Calculated properties

| Crystal | Symmetry | Case | Functional | Remark | Result | observed |
|---|---|---|---|---|---|---|
| HfZrTiSiO<sub>8</sub> | No. 119 | (110) in-plane biaxial strain of +1% | PBE | - | volume per atom 12 Å³ per atom | - |
| Sc<sub>2</sub>BiRuO<sub>6</sub> | No. 146 | - | PBE | - | magnetic moment 0.1 Bohr magnetons per atom | - |
| FePb<sub>2</sub>TaO<sub>6</sub> | No. 225 | (111) in-plane biaxial strain of +1% | PET-OMat-S (machine-learned potential) | - | volume per atom 13 Å³ per atom | - |
| AuSb<sub>2</sub> (gold diantimonide) | No. 225 | - | PBEsol | - | elastic tensor component C<sub>11</sub> 96.55 GPa; elastic tensor component C<sub>12</sub> 78.02 GPa; elastic tensor component C<sub>44</sub> -6.19 GPa | - |
| NiSi<sub>2</sub> (nickel disilicide) | No. 225 | 6 GPa | GFN1-xTB (tight binding) | - | volume per atom 14 Å³ per atom | NiSi2 (Fm-3m) at ambient pressure: volume 13.17 Å³/atom (diffraction) |
| RbCuAlN<sub>2</sub> | No. 115 | (001) in-plane biaxial strain of +0.5% | AM05 | - | density of states N(E) averaged over approximately E<sub>F</sub> ± 0.2 eV 0.575 states/eV per atom; spin polarization P close to the Fermi level 20.44 %; maximum atom-resolved spin moment 0.216 μ_B | - |
| Cr2Fe2Zr2Si5 | Ibam | - | PBE | - | a 7.583 Å; cell length b 15.88 Å; unit cell dimension c 4.965 Å | - |
| Ba3HfTi2O9 | Pmm2 | - | PBE | - | maximum first-shell Ba–neighbour separation r<sub>max</sub> 3.029 Å | - |
| ZnSiN<sub>2</sub> (zinc silicon nitride) | No. 156 | - | PBE | - | elastic tensor component C<sub>13</sub> 78.95 GPa; elastic tensor component C<sub>33</sub> 369.4 GPa; elastic tensor component C<sub>44</sub> 72.31 GPa; isotropic Poisson ratio (VRH) 0.270; isotropic aggregate V<sub>P</sub> 7.880 km/s; v<sub>t</sub> (polycrystal) 4.424 km/s | - |
| CoRu3AgCd3 | P4mm | - | WC | doubtful: it includes the strain energy of another functional's geometry | formation enthalpy 0.4 eV/atom | - |
| PdS<sub>2</sub> (palladium disulfide) | No. 164 | - | PBE | - | density of states N(E) averaged over approximately E<sub>F</sub> ± 0.2 eV 0.308 states/eV per atom; average v<sub>F</sub> 4.200 10⁵ m/s | - |
| cubic strontium chloride | - | - | SevenNet-l3i5 (machine-learned potential) | - | formation enthalpy -2.5 eV/atom | formation enthalpy -828.9 kJ/mol (cubic, 298 K) |
| PbGeSSe | No. 160 | - | vdW-DF-cx | - | volume per atom 25 Å³ per atom | - |
| Ta<sub>4</sub>VN<sub>5</sub> | No. 187 | - | r2SCAN | - | formation enthalpy -1.3 eV/atom | - |
| w-aluminum nitride | - | (10-10) in-plane biaxial strain of +1.6% | GW (G₀W₀@PBE) | - | calculated bandgap energy 5.9 eV | unstrained AlN (wurtzite, P63mc): band gap 6.2 eV (300 K, direct) |
| ordered Mg<sub>0.5</sub>Zn<sub>0.5</sub>O | No. 156 | P3m1 ordered phase, 33% dissimilar pairs | MACE-MPA-0 (machine-learned potential) | - | ΔE relative to the P3m1 ordered structure (17% unlike pairs) -3.469 meV atom⁻¹ | - |
| ZrSiTe (zirconium silicon telluride) | No. 129 | - | r2SCAN | doubtful: it relaxed to a cell whose proportions differ from the given one's by over 8% | density of states N(E) averaged over approximately E<sub>F</sub> ± 0.2 eV 0.235 states/eV per atom | - |
| ordered Cd<sub>0.2</sub>Zn<sub>0.8</sub>S | No. 160 | - | PET-MAD-S 1.6 (machine-learned potential) | - | elastic tensor component C<sub>44</sub> 22.87 GPa | - |
| K2Li8NbVO10 | P1 | - | PET-OMat-S (machine-learned potential) | - | volume per atom 11 Å³ per atom | - |
| AsTe | No. 225 | +1.6% uniaxial deformation along [111] | PBE | without LO-TO splitting | highest Γ-point phonon frequency 135 cm-1 | - |
| MgCdSn<sub>2</sub>O<sub>6</sub> | No. 146 | 4 GPa | HSEsol | - | calculated bandgap energy 3.2 eV | - |
| LaAgNi | No. 187 | - | PET-OMat-S (machine-learned potential) | - | lowest zone-center optical phonon frequency (negative if imaginary) 61.06 cm-1 | - |
| α-gallium | - | - | r2SCAN | - | density of states N(E) averaged over approximately E<sub>F</sub> ± 0.2 eV 0.182 states/eV per atom | - |
| NbCr<sub>2</sub>CN<sub>2</sub> | No. 156 | - | PBEsol | - | density of states N(E) averaged over approximately E<sub>F</sub> ± 0.2 eV 0.363 states/eV per atom | - |